First-principles data

PBEsol gives TiCoPtCu (Pmmm) (on the lattice of TiCoPtAl) a mean nearest-neighbour distance of 2.599 Å and a ⟨d⟩ from the Cu site to its 12 NNs of 2.678 Å. PBE gives LaAgPb5 (P4/mmm, no. 123) ((001) biaxial strain, ε = +0.75%) a near-Fermi-level density of states (DOS, window half-width ≈ 0.2 eV) of 0.468 states/eV per atom and an average in-plane normal stress (+ tensile, − compressive) of 0.216 GPa. PBEsol predicts that MgCdZnO3 (P3m1, no. 156) (biaxially strained by +2% in the (11-20) plane, cell otherwise fixed) (remark: doubtful) has an average high-frequency dielectric constant of 5.277 and a mean long-wavelength refractive index of 2.297. PBE predicts that CdAl2 (P-3m1, no. 164) has a near-Fermi-level density of states (DOS, window half-width ≈ 0.2 eV) of 0.342 states/eV per atom and an average electron speed at the Fermi level of 12.19 10⁵ m/s. PET-MAD-S 1.6 (machine-learned potential) predicts that InSc2F9 (Cmmm, no. 65) has a softest optical mode frequency at q = 0 (negative if unstable) of 58.17 cm^-1. PBEsol gives K4CrPtF12 (R-3m, no. 166) ((0001) biaxial strain, ε = +1.5%) a magnetization M of 0.11 μB/atom. LDA gives HfO2 (P42/nmc, no. 137) ((001) biaxial strain, ε = +2.25%) a volume of 10.9 A^3/atom. As measured, unstrained HfO2 (P21/c) has a volume of 11.53 Å³/atom (diffraction). SevenNet-l3i5 (machine-learned potential) predicts that Cs2LiVO4 (Cmc21, no. 36) ((001) biaxial strain, ε = -2%) has a total energy per atom referenced to zero strain of 2.891 meV/atom and an average in-plane normal stress (+ tensile, − compressive) of -1.209 GPa.